Al2As3Ga2Sb (space group P3m1, trigonal) was studied in PET-OMat-S (machine-learned potential), where its elastic stiffness constant C44 equals 28.93 GPa, its Poisson's ratio (Hill) equals 0.249, its HV (empirical estimate) equals 5.105 GPa, its speed of sound (longitudinal, polycrystalline) equals 4.763 km s⁻¹, its isotropic aggregate VS equals 2.754 km s⁻¹ and its elastic Debye temperature θD equals 310.7 K. FeGa3Rh2 (space group P4/mmm, tetragonal) was studied in PET-OMat-S (machine-learned potential), where its elastic stiffness constant C44 equals 76.82 GPa, its Poisson's ratio (Hill) equals 0.308, its speed of sound (longitudinal, polycrystalline) equals 5.361 km s⁻¹, its isotropic aggregate VS equals 2.825 km s⁻¹ and its elastic Debye temperature θD equals 396.8 K. Al3CoTi2 (space group R-3m, rhombohedral) was studied in SevenNet-l3i5 (machine-learned potential), where its elastic stiffness constant C44 equals 69.11 GPa, its Poisson's ratio (Hill) equals 0.277, its speed of sound (longitudinal, polycrystalline) equals 7.078 km s⁻¹, its isotropic aggregate VS equals 3.932 km s⁻¹ and its elastic Debye temperature θD equals 531.7 K. Nb8Cu (space group I4/mmm) was studied in PET-OMat-S (machine-learned potential), where its elastic stiffness constant C44 equals 34.53 GPa, its Poisson's ratio (Hill) equals 0.398, its speed of sound (longitudinal, polycrystalline) equals 5.114 km s⁻¹, its isotropic aggregate VS equals 2.109 km s⁻¹ and its elastic Debye temperature θD equals 272.5 K. Within SevenNet-l3i5+D3(BJ) (machine-learned potential), GeMg2Te4 (space group I-42m, tetragonal) (remark: doubtful: it relaxed to a cell whose proportions differ from the given one's by over 8%) is found to have an elastic stiffness constant C44 of 16.52 GPa, a Poisson's ratio (Hill) of 0.344, a speed of sound (longitudinal, polycrystalline) of 2.837 km s⁻¹, an isotropic aggregate VS of 1.384 km s⁻¹ and an elastic Debye temperature θD of 144.1 K. Ga7PAs4Sb2 (space group R3m) (on the lattice of In7PAs4Sb2) was studied in PET-MAD-S 1.6 (machine-learned potential), where its elastic stiffness constant C44 equals 27.44 GPa, its Poisson's ratio (Hill) equals 0.073, its speed of sound (longitudinal, polycrystalline) equals 3.811 km s⁻¹, its isotropic aggregate VS equals 2.587 km s⁻¹ and its elastic Debye temperature θD equals 271.0 K. Ca5Pt2Sn (space group I4/mcm, tetragonal) was studied in SevenNet-l3i5 (machine-learned potential), where its elastic stiffness constant C44 equals 20.17 GPa, its Poisson's ratio (Hill) equals 0.323, its speed of sound (longitudinal, polycrystalline) equals 3.421 km s⁻¹, its isotropic aggregate VS equals 1.748 km s⁻¹ and its elastic Debye temperature θD equals 192.4 K. MoNb (space group Pm-3m, cubic) was studied in LDA, where its elastic stiffness constant C44 equals 67.90 GPa, its Poisson's ratio (Hill) equals 0.335, its speed of sound (longitudinal, polycrystalline) equals 6.088 km s⁻¹, its isotropic aggregate VS equals 3.032 km s⁻¹ and its elastic Debye temperature θD equals 401.7 K. As measured, Nb0.5Mo0.5 (alloy, bcc, Im-3m) has a Debye temperature of 380 K (calorimetric). Sr2PdH4 (space group I4/mmm) (on the lattice of Ca2PdH4) was studied in PET-MAD-S 1.6 (machine-learned potential), where its elastic stiffness constant C44 equals 28.70 GPa, its Poisson's ratio (Hill) equals 0.309, its speed of sound (longitudinal, polycrystalline) equals 4.648 km s⁻¹, its isotropic aggregate VS equals 2.442 km s⁻¹ and its elastic Debye temperature θD equals 351.5 K. Within PET-OMat-S (machine-learned potential), H6IrLa (space group R-3m, rhombohedral) is found to have an elastic stiffness constant C44 of 25.63 GPa, a frequency of the highest optical mode at Γ in the computed cell of 2097 1/cm, a Poisson's ratio (Hill) of 0.270, a speed of sound (longitudinal, polycrystalline) of 3.896 km s⁻¹, an isotropic aggregate VS of 2.187 km s⁻¹ and an elastic Debye temperature θD of 343.1 K. Within MACE-MPA-0 (machine-learned potential), Ba2PdS (space group R-3m, rhombohedral) is found to have an elastic stiffness constant C44 of 16.87 GPa, a Poisson's ratio (Hill) of 0.288, a speed of sound (longitudinal, polycrystalline) of 3.117 km s⁻¹, an isotropic aggregate VS of 1.700 km s⁻¹ and an elastic Debye temperature θD of 172.9 K. Ce2HfN2S2 (space group I4/mmm, tetragonal) was studied in MACE-MPA-0 (machine-learned potential), where its elastic stiffness constant C44 equals 45.05 GPa, its Poisson's ratio (Hill) equals 0.227, its speed of sound (longitudinal, polycrystalline) equals 5.090 km s⁻¹, its isotropic aggregate VS equals 3.024 km s⁻¹ and its elastic Debye temperature θD equals 380.2 K. Within PET-OMAD-S (machine-learned potential), Ca2Ag (space group I4/mcm) is found to have an elastic stiffness constant C44 of 15.68 GPa, a Poisson's ratio (Hill) of 0.270, a speed of sound (longitudinal, polycrystalline) of 3.810 km s⁻¹, an isotropic aggregate VS of 2.138 km s⁻¹ and an elastic Debye temperature θD of 229.1 K. Within PET-OMAD-S (machine-learned potential), Al2Pd3Sn3 (space group R-3m, rhombohedral) is found to have an elastic stiffness constant C44 of 50.66 GPa, a Poisson's ratio (Hill) of 0.352, a speed of sound (longitudinal, polycrystalline) of 4.137 km s⁻¹, an isotropic aggregate VS of 1.978 km s⁻¹ and an elastic Debye temperature θD of 251.9 K. Within Stillinger-Weber (force field), Hg6S2SeTe3 (space group P3m1) is found to have an elastic stiffness constant C44 of 15.58 GPa, a Poisson's ratio (Hill) of 0.352, a speed of sound (longitudinal, polycrystalline) of 2.965 km s⁻¹, an isotropic aggregate VS of 1.418 km s⁻¹ and an elastic Debye temperature θD of 153.5 K. Within PET-OMat-S (machine-learned potential), InMnRh2 (space group P4/mmm, tetragonal) is found to have an elastic stiffness constant C44 of 87.18 GPa, a Poisson's ratio (Hill) of 0.306, a speed of sound (longitudinal, polycrystalline) of 4.919 km s⁻¹, an isotropic aggregate VS of 2.602 km s⁻¹ and an elastic Debye temperature θD of 347.2 K. C3Nb5Ti (space group R3, rhombohedral) was studied in PET-OMat-S (machine-learned potential), where its elastic stiffness constant C44 equals 58.35 GPa, its Poisson's ratio (Hill) equals 0.326, its speed of sound (longitudinal, polycrystalline) equals 6.527 km s⁻¹, its isotropic aggregate VS equals 3.319 km s⁻¹ and its elastic Debye temperature θD equals 458.3 K. Within PET-OMat-S (machine-learned potential), ordered Ta0.5Nb0.5Ni2 (space group P-3m1, trigonal) is found to have an elastic stiffness constant C44 of 65.16 GPa, a Poisson's ratio (Hill) of 0.334, a speed of sound (longitudinal, polycrystalline) of 5.354 km s⁻¹, an isotropic aggregate VS of 2.673 km s⁻¹ and an elastic Debye temperature θD of 380.4 K. Within PET-OMat-S (machine-learned potential), FeIr4Si2 (space group R-3m) is found to have an elastic stiffness constant C44 of 110.9 GPa, a Poisson's ratio (Hill) of 0.327, a speed of sound (longitudinal, polycrystalline) of 4.907 km s⁻¹, an isotropic aggregate VS of 2.490 km s⁻¹ and an elastic Debye temperature θD of 343.9 K. Within PET-OMat-S (machine-learned potential), AuSiY (space group P63/mmc, hexagonal) (keeping the YCuSi lattice) is found to have an elastic stiffness constant C44 of 73.11 GPa, a Poisson's ratio (Hill) of 0.307, a speed of sound (longitudinal, polycrystalline) of 5.145 km s⁻¹, an isotropic aggregate VS of 2.714 km s⁻¹ and an elastic Debye temperature θD of 341.4 K. BaHgKSb (space group P-43m, cubic) was studied in r2SCAN, where its elastic stiffness constant C44 equals 15.79 GPa, its Poisson's ratio (Hill) equals 0.219, its speed of sound (longitudinal, polycrystalline) equals 2.670 km s⁻¹, its isotropic aggregate VS equals 1.602 km s⁻¹ and its elastic Debye temperature θD equals 159.1 K. Within r2SCAN+D3(BJ), BaClPb (space group R-3m, rhombohedral) is found to have an elastic stiffness constant C44 of 21.38 GPa and a Poisson's ratio (Hill) of 0.300. As2Tl (space group P6/mmm, hexagonal) was studied in LDA, where its elastic stiffness constant C44 equals 23.28 GPa. CsCl-type AlNi was studied in PBEsol, where its elastic stiffness constant C44 equals 128.6 GPa, its Poisson's ratio (Hill) equals 0.305, its speed of sound (longitudinal, polycrystalline) equals 6.755 km s⁻¹, its isotropic aggregate VS equals 3.580 km s⁻¹ and its elastic Debye temperature θD equals 524.2 K. Experiment gives it a C44 of 116 GPa and a Poisson's ratio of 0.31 (CsCl type (B2)).